First-principles data

ordered Co₂Ge₀.₅Si₀.₅ (space group P6̄m2, no. 187), at 2.5 gigapascals by GGA-PBEsol → volume 10.6 Å³/atom
ordered Cd₀.₅Zn₀.₅S (space group P4̄m2, no. 115), (110) in-plane biaxial strain of +1% by Stillinger-Weber (force field) → volume 22.4 Å³/atom
PbMgFeH₆ (space group F4̄3m, no. 216) by GGA-PBEsol → volume 9.1 Å³/atom
MnFe₂Ni₉ (space group Cmmm, no. 65) by GGA-PBEsol → volume 10.7 Å³/atom
Nb₄AlTe₈ (space group F4̄3m, no. 216) by GGA-PBEsol → volume 26.1 Å³/atom
In₂GaS₃ (space group Immm, no. 71) by PET-MAD-S 1.6 (machine-learned potential) → volume 21.2 Å³/atom
TiTa₆ (space group R3̄, no. 148), (0001) in-plane biaxial strain of +2.25% by GGA-PBEsol → volume 17.9 Å³/atom
Li₂GeMoO₆ (space group R3̄, no. 148), at 6 gigapascals by r²SCAN → volume 9.2 Å³/atom
zinc blende GaP (space group F4̄3m, no. 216) by GGA-PBEsol → volume 20.1 Å³/atom; vs experiment: volume = 20.24 Å³/atom (diffraction)
CaZn₅O₆ (space group P3m1, no. 156) by revPBE+D3(BJ) → volume 13.0 Å³/atom
Fe₂Bi₂Pb₄O₁₃ (space group Imm2, no. 44) by PBE+U → volume 14.8 Å³/atom
CuAlNBr (space group R3m, no. 160) by PET-OMat-S (machine-learned potential) → volume 17.2 Å³/atom
ordered ZnS₀.₅Se₀.₅ (space group P3m1, no. 156), at 1 gigapascals by Stillinger-Weber (force field) → volume 21.1 Å³/atom
ordered Si₀.₅Sn₀.₅ (space group Imm2, no. 44) by GFN1-xTB (tight binding) → volume 27.1 Å³/atom
Zr₃NbC₄ (space group R3̄m, no. 166), (0001) in-plane biaxial strain of -0.5% by PET-OMAD-S (machine-learned potential) → volume 12.1 Å³/atom
VHI (space group P6₃/mmc, no. 194), at 6 gigapascals by GGA-PBE → volume 20.9 Å³/atom
CoRuNiSi₆ (space group P3m1, no. 156) by MACE-MPA-0 (machine-learned potential) → volume 13.8 Å³/atom
SrCaW2Se6 (space group P4/mmm) by GGA-PBEsol → volume 24.1 Å³/atom
A15 Cr₃Pt, starting from the Pm-3n structure by rVV10 → volume 12.9 Å³/atom; vs experiment: volume = 13.08 Å³/atom (diffraction)
ordered Ge₁.₅Si₁.₅N₄ (space group C2, no. 5) by MACE-MPA-0+D3(BJ) (machine-learned potential) → volume 10.5 Å³/atom
hcp Ti by r²SCAN → volume 17.4 Å³/atom; vs experiment: volume = 17.66 Å³/atom (diffraction)
HgCdS2 (space group P4/mmm) by GGA-PBE → volume 21.4 Å³/atom
wurtzite InAs (space group P63mc) by LDA → volume 27.6 Å³/atom; vs experiment: InAs (F-43m): volume = 27.79 Å³/atom (diffraction)
ordered Ta₁.₅Nb₀.₅O₅ (space group Pmm2, no. 25) by GGA-PBE → volume 12.7 Å³/atom
PrTl3 (space group Pm-3m) by GGA-PBE (remark: not the ground state) → volume 28.7 Å³/atom; vs experiment: volume = 26.83 Å³/atom (diffraction)
ordered Hf₀.₅Zr₀.₅ (space group R3̄m, no. 166) by SevenNet-l3i5 (machine-learned potential) → volume 23.0 Å³/atom
ordered CuBr₁.₅I₀.₅ (space group P6̄m2, no. 187) by LDA → volume 25.2 Å³/atom
SnPBr (space group P3m1, no. 156) by r2SCAN+rVV10 → volume 26.9 Å³/atom
Hg6S2Se3Te (space group P3m1), -1% biaxial strain in the (0001) plane by PET-OMAD-S+D3(BJ) (machine-learned potential) → volume 27.3 Å³/atom
tetragonal BaNi2As2 (space group I4/mmm), +2.4% uniaxial strain along [110] by GGA-PBEsol → volume 19.4 Å³/atom
ordered CoNiSi₀.₅Ge₀.₅ (space group Pm, no. 6), uniaxial strain ∥ [001]: -0.75% by GGA-PBE → volume 11.3 Å³/atom
AlB₂ (space group P6/mmm, no. 191) by vdW-DF-C09 → volume 8.6 Å³/atom